First-principles data

formula; space group; case; measured; method; remark; result
In2TlAlSbAs3; Cm; -; -; MACE-MPA-0 (machine-learned potential); -; atomic volume 29.9 Å^3/atom
In2Ga3Al3N8; Pm, No. 6; -; -; PBE; -; "length of lattice vector a 5.658 Å; lattice constant b 3.266 Å; c-axis length 10.69 Å; ρ_calc 5.310 g/cc; nearest-neighbor distance averaged over all atoms 1.947 Å; β (conventional cell) 90.04 degrees"
ZrVC2; P4/mmm, No. 123; -1.5% (001) biaxial strain; -; PBE; -; atomic volume 10.9 Å^3/atom
MgPbO2; -; two-dimensional crystal, under an in-plane biaxial strain of -3%; -; PBE+D3; -; calculated smallest valence-to-conduction band gap at the same k-point 3.348 eV
In3GaO6; R3, No. 146; -; -; PBE; -; "length of lattice vector a 5.455 Å; c-axis length 14.45 Å; ρ_calc 6.827 g/cc; nearest-neighbor distance averaged over all atoms 2.077 Å"
Cu8O2SeS; F-43m, No. 216; -3% (001) biaxial strain; -; PBEsol; -; "harmonic mean of the directional hole effective masses 0.371 m_0; strain energy Es 1.790 meV/atom; average in-plane stress (σxx + σyy)/2 (tensile > 0) -0.497 GPa"
InAl3O6; R3, No. 146; -; -; MACE-MPA-0 (machine-learned potential); -; "C44 98.89 GPa; ν_VRH 0.272; polycrystalline longitudinal elastic wave velocity vl 8.345 km s⁻¹; polycrystalline transverse sound velocity 4.672 km s⁻¹; Debye temperature (elastic) 726.0 K"
MgSiN2; R3m, No. 160; +3% (0001) biaxial strain; unstrained MgSiN2 (wurtzite-type superstructure, orthorhombic, Pna21): band gap = 5.6 eV (powder, X-ray absorption and emission spectroscopy); rSCAN; -; calculated energy gap 1.78 eV
face-centered cubic Co; -; -; volume = 11.13 Å³/atom (diffraction); PBEsol; -; atomic volume 10.4 Å^3/atom
WSeTe; -; two-dimensional crystal, under an in-plane biaxial strain of -2%; -; r2SCAN+D3(BJ); without LO-TO splitting; maximum zone-center phonon frequency (no LO-TO splitting) 289 1/cm
GaAl3As4; Amm2, No. 38; -1.2% (100) biaxial strain; -; PBEsol; -; "length of lattice vector a 4.049 Å; lattice constant b 7.934 Å; c-axis length 11.21 Å; ρ_calc 4.155 g/cc; nearest-neighbor distance averaged over all atoms 2.438 Å; shortest As–neighbor distance in the first coordination shell 2.436 Å"
TaNbP2; Imm2, No. 44; -; -; r²SCAN; -; ΔHf -1.06 eV per atom
GaN; -; -2% (0001) biaxial strain; unstrained GaN (P63mc): band gap = 3.44 eV (direct); GW (G0W0@PBEsol); -; calculated smallest valence-to-conduction band gap at the same k-point 3.267 eV
WC-type MoN; P-6m2, No. 187; -; -; PW91; doubtful: it includes the strain energy of another functional's geometry; relative total energy (P63mc phase taken as zero) 96.91 meV/atom
In7GaTeSe7; P3m1, No. 156; -; -; PBE+D3(BJ); -; lowest optical phonon frequency at Γ (imaginary shown as negative) 12.40 1/cm
Pt2Mo-type VNi2; -; -1% [100] uniaxial strain; VNi2 (Immm): a = 2.559, b = 3.549, c = 7.641 Å (diffraction, on the paper's own axes); r²SCAN; -; "length of lattice vector a 2.478 Å; lattice constant b 3.560 Å; c-axis length 7.524 Å; ρ_calc 8.424 g/cc; nearest-neighbor distance averaged over all atoms 2.478 Å; shortest Ni–neighbor distance in the first coordination shell 2.478 Å"